{"formula": "ordered KBr0.5I0.5", "sg": "P4/mmm, tetragonal", "case": "strained +2.25% in shear between [100] and [001]", "xc": "PBE", "E(ε) − E(0) [meV per atom]": 0.091, "τ_shear [GPa]": 0.035}
{"formula": "Cd5SeTe4", "sg": "R3m", "xc": "TPSS", "calculated Eg [eV]": 0.64, "lab value": "Cd5SeTe4 (alloy, F-43m): band gap 1.43 eV (photoluminescence)"}